Calculated properties

1. lanthanum yttriate (P3m1): PBE heat of formation -3.47 eV per atom
2. Mo2W2S4Se3Te (Pm), 2 + 2 superlattice: rev-vdW-DF2 heat of formation -0.73 eV per atom
3. rutile HfO2 (P42/mnm): PBE (remark: doubtful: it includes the strain energy of another functional's geometry) heat of formation -3.53 eV per atom; vs lab value: HfO2 (P21/c): formation enthalpy = -1145 kJ/mol (298 K, Barin thermochemical tables)
4. BaPtAs (P63/mmc): r2SCAN (remark: doubtful: it includes the strain energy of another functional's geometry) heat of formation -1.11 eV per atom
5. 2H-CuScO2 (P63/mmc): PBEsol heat of formation -2.43 eV per atom
6. TaCuS2 (P63mc): MACE-MPA-0 (machine-learned potential) heat of formation -0.78 eV per atom
7. PtAu4 (R-3m): LAK (remark: doubtful: it includes the strain energy of another functional's geometry) heat of formation 0.11 eV per atom
8. MnPtTeSe (Pmma), periodic 1/1 multilayer: PBE (remark: not the ground state; doubtful: it includes the strain energy of another functional's geometry) heat of formation -0.15 eV per atom
9. FeCoPdPtB4 (Pm), 1 + 1 superlattice: SevenNet-0 (machine-learned potential) (remark: doubtful: it relaxed to a cell whose proportions differ from the given one's by over 8%) heat of formation -0.25 eV per atom
10. Ti2PdPtGeSi (Pmm2), 1 + 1 superlattice: PET-MAD-S 1.6+D3(BJ) (machine-learned potential) heat of formation -0.82 eV per atom
11. Zr2SO (P-6m2): r2SCAN heat of formation -2.14 eV per atom
12. Cu2CoSn (Cmcm): LDA heat of formation 0.10 eV per atom
13. ZrNbCN (Pmm2), periodic 2/2 multilayer: PBE heat of formation -1.10 eV per atom
14. Ta2W2GeSi7 (Imm2), periodic 1/1 multilayer: r2SCAN heat of formation -0.28 eV per atom
15. IrPt2Cu3 (P3m1): SevenNet-0 (machine-learned potential) heat of formation -0.05 eV per atom
16. HfZrSn2O8 (C222): SevenNet-l3i5+D3(BJ) (machine-learned potential) heat of formation -2.54 eV per atom